Computed values

Within r2SCAN+rVV10, HfSSe (space group P21/m) (+0.8% uniaxial strain along [001]) is found to have a computed minimum direct band gap of 1.226 eV.
Hf2SSe3 (space group P3m1) (+1% biaxial strain in the (0001) plane) was studied in PBE+D3(BJ), where its lattice strain perpendicular to the (0001) planes equals -0.405 %.
Within DFT (PBEsol), InBi (space group P4/nmm) is found to have a volume of 29 Å^3/atom. In the lab, it shows a volume of 29.88 Å³/atom (diffraction).
phenacite-type Ge3N4 (under biaxial strain of +2% in the (0001) plane, other dimensions fixed) was studied in PBE0@PBE, where its computed minimum direct band gap equals 3.308 eV.
Mo2S2SeTe (space group P3m1) was studied in DFT (PBE) (remark: doubtful: the gap is so narrow that the bands may be crossed or inverted), where its computed minimum direct band gap equals 0.251 eV.
Lu2ZrN2S2 (space group P-6m2) (in the Y2ZrN2S2 lattice) was studied in vdW-DF-cx, where its hole effective mass (harmonic mean over directions) equals 0.234 m₀.
Within LAK, PbSnO2 (space group Pma2) is found to have a computed minimum direct band gap of 2.299 eV.
rock-salt NaCl (space group Fm-3m) (+2% uniaxial strain along [001]) was studied in DFT-LDA, where its volume equals 21 Å^3/atom. In experiments on unstrained NaCl (Fm-3m), the volume is 22.19 Å³/atom (diffraction).
Sn3As4 (space group P6_3/m) was studied in r2SCAN meta-GGA, where its volume equals 33 Å^3/atom.
B2 AuTi (space group Pm-3m) was studied in MS2, where its N(E) within ~0.2 eV of E_F equals 0.747 states/eV per atom, its mean carrier speed at the Fermi energy equals 3.571 10⁵ m/s, its spin polarisation of the electronic states near the Fermi level equals 13.40 % and its max. atomic spin moment m_s equals 0.657 μ_B. As measured, AuTi (Pmma) has an ordered moment of 0.15 μB (for Ti, at 2 K, by neutron diffraction, on a polycrystal).
Cs2TiWI6 (space group P-3m1) was studied in DFT (PBE), where its N(E) within ~0.2 eV of E_F equals 0.457 states/eV per atom.
In2PAs (space group P-4m2) (+2% biaxial strain in the (110) plane) was studied in PET-OMAD-S (machine-learned potential), where its volume equals 27 Å^3/atom.
Within DFT (PBEsol), NbMoO5 (space group Amm2) (uniaxial strain ∥ [001]: -0.5%) is found to have a unit-cell parameter a of 3.797 Å, a unit cell dimension b of 3.838 Å, a lattice parameter c of 12.81 Å, a density of 4.784 g/cm³, an average nearest-neighbor distance of 1.897 Å and a minimum first-shell coordination distance d_min of Mo of 1.899 Å.
Within DFT (PBEsol), Pd2Au3Cu2Si3 (space group P2/m) (uniaxial strain ∥ [010]: +1.6%) (remark: doubtful: the k-mesh, or the interpolation on it, may be too coarse) is found to have a N(E) within ~0.2 eV of E_F of 0.322 states/eV per atom.
baddeleyite-type TaNO (uniaxial strain ∥ [001]: -2.4%) was studied in r2SCAN meta-GGA, where its unit-cell parameter a equals 4.996 Å, its unit cell dimension b equals 5.080 Å, its lattice parameter c equals 5.071 Å, its density equals 11.04 g/cm³, its average nearest-neighbor distance equals 2.032 Å and its minimum first-shell coordination distance d_min of Ta equals 2.022 Å. Measurements on TaNO (baddeleyite (monoclinic), P21/c) find a = 4.967, b = 5.035, c = 5.183 Å (300 K, powder XRD, on the paper's own axes).
SnSiTe (space group P4/nmm) ((001) plane strained biaxially by +0.8%) was studied in r2SCAN+rVV10, where its volume equals 25 Å^3/atom.